ZrFe6Ge6 in P6/mmm was studied in DFT (PBEsol) (remark: not the ground state), where its cell length a equals 4.960 Å and its c equals 7.935 Å. As measured, ZrFe6Ge6 (P6/mmm) has a = 5.053, c = 8.028 Å (300 K, powder neutron diffraction).

Within HSE06+D3, HfSeH$_{2}$ in R$\bar{3}$m is found to have a cell length a of 3.456 Å, a c of 29.33 Å, a ρ$_{calc}$ of 8.521 g/cm^3, a mean nearest-neighbour distance of 2.179 Å and a mean layer spacing of 9.776 Å.

HfZr$_{15}$S$_{8}$ in P3m1 was studied in r2SCAN meta-GGA, where its cell length a equals 6.885 Å and its c equals 11.91 Å.

Within rev-vdW-DF2, 1T-titanium diselenide is found to have a cell length a of 3.519 Å and a c of 5.994 Å. In the lab, it shows a = 3.54, c = 6.01 Å (1T).

Within r2SCAN meta-GGA, substitutional silver on the niobium site ($\mathrm{Ag_{Nb}}$) in NbAu$_{2}$ in P6/mmm (1-in-9 replacement) is found to have a cell length a of 4.671 Å, a c of 2.753 Å, a ⟨d$_{NN}$⟩ (dopant site, 14-fold coordination) of 3.010 Å and an atomic volume change ΔΩ/Ω$_{0}$ of 0.750 %.

Within r2SCAN meta-GGA, substitutional germanium on the gallium site ($\mathrm{Ge_{Ga}}$) (5-fold site) in SrPtCuGa$_{2}$ in Cmme (1-in-12 replacement) is found to have a cell length a of 6.210 Å, a length of lattice vector b of 6.187 Å, a c of 10.04 Å, a ⟨d$_{NN}$⟩ (dopant site, 5-fold coordination) of 2.452 Å and an atomic volume change ΔΩ/Ω$_{0}$ of -0.236 %.

Lu substituting for Mn (14-fold site) in Mn3N2 in P4/mmm (1 in 24) was studied in DFT (PBEsol), where its cell length a equals 2.832 Å, its c equals 11.96 Å, its ⟨d$_{NN}$⟩ (dopant site, 2-fold coordination) equals 2.132 Å and its atomic volume change ΔΩ/Ω$_{0}$ equals 4.642 %.

Within r2SCAN meta-GGA, Y3Zn2Si4 in C2/m is found to have a cell length a of 10.70 Å, a length of lattice vector b of 4.070 Å and a c of 8.050 Å.

Within HSE06 hybrid DFT, MgMnSTe in Pmc21 is found to have a cell length a of 4.303 Å, a length of lattice vector b of 7.380 Å, a c of 6.906 Å, a ρ$_{calc}$ of 3.618 g/cm^3, a mean nearest-neighbour distance of 2.540 Å and an average distance from Mn to its 4 nearest neighbors of 2.630 Å.

InGaAlP$_{3}$ in Cmc2$_{1}$ was studied in HSE06 hybrid DFT, where its cell length a equals 3.953 Å, its length of lattice vector b equals 20.57 Å, its c equals 6.509 Å, its ρ$_{calc}$ equals 3.820 g/cm^3, its mean nearest-neighbour distance equals 2.393 Å and its shortest interatomic distance d$_{min}$ equals 2.359 Å.

Within r2SCAN+rVV10, Pt substituting for Ge in hexagonal GeSb4Te7 in P-3m1 (1 in 4) is found to have a cell length a of 4.258 Å, a c of 23.95 Å, a ⟨d$_{NN}$⟩ (dopant site, 6-fold coordination) of 2.818 Å and an atomic volume change ΔΩ/Ω$_{0}$ of -1.579 %.

Ruthenium-site phosphorus (P_Ru) in RuLaBa2O6 in P-1 (substitution level 1/4) was studied in r2SCAN meta-GGA (remark: not the ground state), where its cell length a equals 5.995 Å, its length of lattice vector b equals 5.984 Å, its c equals 5.984 Å, its ⟨d$_{NN}$⟩ (dopant site, 6-fold coordination) equals 1.769 Å and its atomic volume change ΔΩ/Ω$_{0}$ equals -2.732 %.